Computed values

Within GGA-PBE, YScInN3 (space group P3m1) (remark: doubtful) is found to have a hole conductivity effective mass (directional harmonic mean) of 0.424 m0.

trigonal TiNbC (space group P3m1) was studied in PET-OMAD-S (machine-learned potential), where its volume equals 13 Å^3/atom.

rock-salt strontium sulphide was studied in PBEsol on HSE06 bands + spin-orbit coupling, where its orientation-averaged electron mobility at 300 K equals 55.19 cm²/Vs.

kotulskite (palladium monotelluride) was studied in GGA-PBEsol, where its electrical resistivity at 300 K equals 22 μΩ-cm. In experiments on PdTe (P63/mmc), the resistivity is 61.7 μΩ cm (NiAs-type hexagonal, single crystal, 300 K, four-probe resistivity).

B1 niobium(IV) carbide was studied in GGA-PBEsol, where its volume equals 11 Å^3/atom. Measurements on it find a volume of 11.16 Å³/atom (diffraction).

Within GGA-PBEsol, face-centered cubic zirconium is found to have a volume of 22 Å^3/atom. In experiments on Zr (Im-3m), the volume is 23.72 Å³/atom (diffraction).

Within MACE-MPA-0 (machine-learned potential), smithsonite (zinc carbonate) is found to have a formation energy per atom of -1.6 eV atom⁻¹. In experiments on ZnCO3 (R-3c), the formation enthalpy is -812.5 kJ/mol, or -1.6843 eV/atom (smithsonite, 298 K).

Within MACE-MPA-0 (machine-learned potential), HfZrN2 (space group P4/mmm) is found to have a formation energy per atom of -1.8 eV atom⁻¹.